Calculated properties

Heusler MnCo2Ge, biaxial ε∥ = -4.5%, (001) plane by PET-OMat-S (machine-learned potential) → lowest zone-center optical phonon frequency (negative if imaginary) 199.4 1/cm
scandium palladium silicide Sc2PdSi2 (#127) by PBEsol → lowest zone-center optical phonon frequency (negative if imaginary) 93.90 1/cm, e-ph resistivity at 300 K (I ∥ ab) 54.93 μΩ·cm, c-axis ρe-ph at 300 K 29.81 μΩ·cm, dimensionless electron–phonon coupling λel-ph 0.308, conduction-electron mean free path at 300 K 5.373 nm
LiAgTe (P-6m2) by r²SCAN → ΔHf -0.45 eV/atom
Zr2CP (#166) by PBEsol → ΔHf -1.16 eV/atom
Zr2PdAl3 (R-3m), +3% uniaxial strain along [1-100] by optB88-vdW → average DOS within approximately ±0.2 eV of the Fermi level 1.036 states/eV per atom, ΔE vs. the undeformed cell 8.322 meV/atom, applied uniaxial stress (σ > 0 for tension) 4.965 GPa
rubidium silver gold sulfide RbAg2AuS2 (#12), biaxial ε∥ = +1.6%, (010) plane by r²SCAN → static relative permittivity 8.1
intermetallic BaMg6Al2 (#123) by PET-OMat-S (machine-learned potential) → ΔHf -0.08 eV/atom
SiGe (#156), biaxial ε∥ = +4.5%, (0001) plane by PBEsol → ΔE vs. the undeformed cell 47.69 meV/atom, direction-averaged in-plane stress σip (positive for tension) 7.228 GPa
NbRhCu4 (F-43m), at 9 GPa by HSE06 → theoretical band gap 0.00 eV
AgIn5S8 (P-42m) by HSE06 → theoretical band gap 1.75 eV [measured: AgIn5S8 (alloy, Fd-3m): band gap 1.84 eV (ellipsometry)]
Cu3Ag3Al2 (P-62m), on the lattice of Au3Ag3Al2 by PBEsol → room-temperature resistivity 14.5 μΩ·cm
molybdenum phosphide (MoP) (#194) by HSE06 (remark: without LO-TO splitting) → highest optical phonon frequency at Γ 466 1/cm [measured: MoP (P-6m2): highest zone-centre phonon 409 cm⁻¹ (single crystal, Raman at room temperature)]